Crystal & Space group & System & Method & Remark & Result & measured \\
\hline
SiO2 & P6322 & neutral Cu interstitial, 36-atom cell & DFT (PBE) & - & maximum atomic displacement in the host lattice 0.346 Å & - \\
NaZnAs & P4/nmm, No. 129 & neutral arsenic-on-zinc antisite, under +2.25% of biaxial strain in the (001) plane, 24-atom cell, from the pure elements & DFT (PBEsol) & - & formation energy E$_{f}$ 1.77 eV & - \\
TaVS$_{5}$ & Pmm2, No. 25 & ultrathin sheet, 1 layer & DFT (PBE) & - & density of states within about 0.2 eV of the Fermi energy 0.253 states/eV per atom & - \\
ordered Sn$_{0.25}$Ge$_{0.75}$F$_{2}$ & C2, No. 5 & - & r2SCAN+rVV10 & - & effective mass of electrons 0.91 mₑ & - \\
MgScAlO$_{4}$ & R3m, No. 160 & titanium on the aluminum site, under +0.5% of biaxial strain in the (0001) plane (on the ordered crystal's own axes), 1 in 4 & DFT (PBE) & - & max. atomic spin moment m$_{s}$ 0.792 μ_B & - \\
rhombohedral graphite (C) & R$\bar{3}$m, No. 166 & ultrathin sheet, 2 layers & DFT-LDA & doubtful & work function φ 4.51 eV & C (graphene monolayer, P63/mmc): work function 4.47 eV (monolayer, UPS) \\
KLiTe & P4/nmm, No. 129 & neutral missing tellurium atom, under -1% of biaxial strain in the (001) plane, 24-atom cell, from the pure elements & DFT (PBE) & - & formation energy E$_{f}$ 3.98 eV & - \\
zinc-blende CuBr(110) surface & - & 12.1 Å film & DFT (PBE) & - & valence band maximum below the vacuum level 5.20 eV & - \\
LuTlAsCl & R3m, No. 160 & ultrathin sheet, 2 layers & SevenNet-0+D3(BJ) (machine-learned potential) & - & cleaving energy 0.30 J/m² & - \\
Sc$_{4}$Ir$_{7}$Si$_{6}$ & Im$\bar{3}$m, No. 229 & neutral helium interstitial defect, 34-atom cell, from the pure elements & r2SCAN+SOC & doubtful: it includes the strain energy of another functional's geometry & formation energy E$_{f}$ 2.65 eV & - \\
CsCl-type LaZn & Pm$\bar{3}$m, No. 221 & copper on the zinc site, 1 in 16 & r2SCAN meta-GGA & - & lattice parameter a 3.746 Å; mean dopant–neighbour distance over the 8 closest atoms 3.207 Å; atomic volume change ΔΩ/Ω$_{0}$ -0.507 % & - \\
ordered Ga$_{0.5}$Al$_{0.5}$As$_{0.25}$Sb$_{0.75}$ & R3m, No. 160 & - & r2SCAN meta-GGA & - & average volume per atom 27.5 A^3/atom & - \\
Mg$_{6}$Zn$_{2}$Te$_{7}$I & Cm, No. 8 & far pair & DFT (PBEsol) & - & computed widest band gap in the vicinity of the Fermi level 0.749 eV; computed HOMO-LUMO gap 0.574 eV & - \\
Ta3Nb5N8 & Pm & neutral N vacancy (site 3 of 4), 32-atom cell & DFT (PBEsol) & - & avg. 1NN radial relaxation around the defect (+ outward, − inward) -0.005 Å; maximum atomic displacement in the host lattice 0.043 Å & - \\
ordered Cd$_{0.5}$Zn$_{0.5}$S(11$\bar{2}$0) surface & P3m1, No. 156 & 6.0 Å film & HSE06@PBE & - & electron affinity 3.66 eV & - \\
In2SeS & P63mc & sheet, 2 layers & rVV10 & - & hole conductivity effective mass (directional harmonic mean) 2.322 mₑ & - \\